{"compound": "trigonal Rh3Si2", "space_group": "P-3m1, #164", "method": "revPBE", "density of states within about 0.2 eV of the Fermi level [states/eV per atom]": 0.247}
{"compound": "MnRh", "space_group": "Pm-3m", "system": "(110) surface, 4.2 Å film", "method": "PW91", "net moment [μB per atom]": 2.05}
{"compound": "tetragonal MnYSi", "space_group": "P4/nmm, #129", "system": "(100) surface plane, 9.7 Å film", "method": "PET-OMat-S (machine-learned potential)", "surface energy [J/m²]": 1.50}
{"compound": "Si2CGe", "space_group": "R3m", "system": "(11-20) surface, 5.2 Å film", "method": "DFT (LDA)", "density of states at the Fermi level [states/eV per atom]": 0.361}
{"compound": "rhombohedral CdMgS2", "space_group": "R-3m, #166", "system": "Ga_{Cd}, 1 in 7", "method": "DFT (LDA)", "remark": "doubtful: it includes the strain energy of another functional's geometry", "substitution energy [eV]": 0.46}
{"compound": "In2GaAlSb4", "space_group": "Cm", "method": "DFT-PBEsol", "volume [Å³ per atom]": 31.6}
{"compound": "bcc Ta", "system": "(110) surface plane, 11.7 Å film", "measured": "work function 4.8 eV (single crystal, (110) face, linear temperature fit extrapolated to 0 K, thermionic emission)", "method": "PW91", "work function [eV]": 4.77}
{"compound": "TiSi", "space_group": "Cmmm", "measured": "TiSi (Pnma): formation enthalpy -145 kJ/mol (direct reaction calorimetry)", "method": "DFT-PBEsol", "energy of formation [eV per atom]": -0.62}
{"compound": "MnP-type NiGe", "system": "(010) surface plane, 3.4 Å film", "method": "DFT (r2SCAN)", "density of states within about 0.4 eV of the Fermi level [states/eV per atom]": 0.632}
{"compound": "orthorhombic ZrSrO3", "space_group": "Pnma, #62", "system": "(100) surface plane, 8.8 Å film", "method": "rigid-ion Morse (force field)", "surface energy [J/m²]": 1.87}
{"compound": "rhombohedral InBP2", "space_group": "R3m, #160", "system": "(11-20) surface plane, 5.5 Å film", "method": "DFT-PBE", "surface energy [J/m²]": 0.07}
{"compound": "LiBaPdH3", "space_group": "P63/mmc", "method": "WC", "mean electron mass [electron masses]": 0.38}
{"compound": "Zr5Al2C3", "space_group": "R-3m", "method": "DFT (LDA)", "density of states within about 0.4 eV of the Fermi level [states/eV per atom]": 0.348}
{"compound": "PdNiSi2", "space_group": "P21/m", "system": "(010) surface, 5.1 Å film", "method": "DFT (r2SCAN)", "remark": "doubtful: it includes the strain energy of another functional's geometry", "surface energy [J/m²]": 1.66}
{"compound": "cubic Co3Ag", "space_group": "Pm-3m, #221", "system": "(111) surface plane, 8.5 Å film", "method": "DFT-PBE", "surface energy [J/m²]": 1.34}
{"compound": "orthorhombic Al3TiNiCoRh2", "space_group": "Amm2, #38", "method": "DFT (LDA)", "remark": "doubtful: it includes the strain energy of another functional's geometry", "energy of formation [eV per atom]": -0.82}
{"compound": "rhombohedral PdRuSi4", "space_group": "R-3m, #166", "system": "V_{Ru}⁰, 24-atom cell, from the pure elements", "method": "DFT-PBE", "defect formation energy [eV]": 1.64}
{"compound": "HfZr3Se8", "space_group": "C222", "method": "DFT (LDA)", "volume [Å³ per atom]": 24.4}
{"compound": "orthorhombic Co2C", "space_group": "Pnnm, #58", "system": "(100) surface plane, 6.5 Å film", "method": "DFT-PBEsol", "density of states within about 0.2 eV of the Fermi level [states/eV per atom]": 0.999, "spin polarisation near the Fermi level [%]": -51.69, "largest spin moment on one atom [μB]": 0.819}
{"compound": "rhombohedral GaInAsSb", "space_group": "R3m, #160", "system": "(11-20) surface plane, 8.8 Å film", "method": "LAK", "ionization potential [eV]": 4.97}
{"compound": "Pt2SSeTe2", "space_group": "P3m1", "method": "PBE+D3(BJ)", "energy of formation [eV per atom]": -0.34}
{"compound": "w-InN", "system": "Ga_{In}, 1 in 18", "method": "DFT-PBEsol", "lattice constant a [Å]": 3.520, "lattice constant c [Å]": 5.693, "mean distance from the doped site to its 4 nearest neighbours [Å]": 1.986, "change in volume per atom [%]": -1.647}
{"compound": "rhombohedral Cd3MgSSe3", "space_group": "R3m, #160", "system": "(11-20) surface plane, 6.4 Å film", "method": "RPBE", "electron affinity [eV]": 3.55}
{"compound": "Heusler MnCo2Ti", "space_group": "Fm-3m, #225", "system": "(110) surface plane, 4.1 Å film", "method": "PW91", "remark": "doubtful", "density of states within about 0.2 eV of the Fermi level [states/eV per atom]": 0.974, "spin polarisation near the Fermi level [%]": -7.79, "largest spin moment on one atom [μB]": 3.148}